Computed values

When ScMoSbO$_6$ in P$\bar{1}$ is calculated with r²SCAN+rVV10, the mean atomic volume is 14 A^3/atom.
When HoCr$_2$O$_5$ in P$\bar{1}$ is calculated with r²SCAN+U, the mean atomic volume is 11 A^3/atom.
When NaSbO3 in I41 is calculated with r2SCAN meta-GGA, the mean atomic volume is 16 A^3/atom. In experiments on NaSbO3 (R-3), the volume is 12.92 Å³/atom (diffraction).
When Y2CoMn3O8 in Pm is calculated with r2SCAN meta-GGA, the mean atomic volume is 12 A^3/atom.
When CsBi$_{11}$Fe$_{12}$MoO$_{38}$ in Imm2 is calculated with r²SCAN+rVV10, the mean atomic volume is 15 A^3/atom.
When Cu$_2$FeRh$_3$O$_7$ in P$\bar{1}$ is calculated with r²SCAN+U, the mean atomic volume is 12 A^3/atom.
We ran PBE0 on BaMn3FeF11 in P63 and found that its mean atomic volume is 14 A^3/atom.
When Cs$_2$ZnSn in P3$_1$21 is calculated with r2SCAN meta-GGA, the mean atomic volume is 45 A^3/atom.
We ran r2SCAN meta-GGA on Fe$_3$Pt$_8$Al in C2/m and found that its mean atomic volume is 14 A^3/atom.
When yttrium sesquicarbide (Y$_2$C$_3$) in C2/m is calculated with r2SCAN meta-GGA, the mean atomic volume is 14 A^3/atom.
We ran r2SCAN meta-GGA on YRhCdSi in Cmcm (treated as non-magnetic) and found that its mean atomic volume is 20 A^3/atom.
When MgIn2Sb2 in R-3m is calculated with r²SCAN+rVV10, the mean atomic volume is 30 A^3/atom.
We ran r2SCAN meta-GGA on ordered CdCr$_2$Te$_{0.5}$S$_{3.5}$ in R3m and found that its mean atomic volume is 20 A^3/atom.
We ran HSE06 hybrid DFT on BeInAlSiN$_4$ in Pc and found that its mean atomic volume is 10 A^3/atom.
When SrMnN$_2$ in P2$_1$/c is calculated with r2SCAN meta-GGA, the mean atomic volume is 15 A^3/atom.
When BaLaNbO5 in P21/c is calculated with r²SCAN+rVV10, the mean atomic volume is 14 A^3/atom.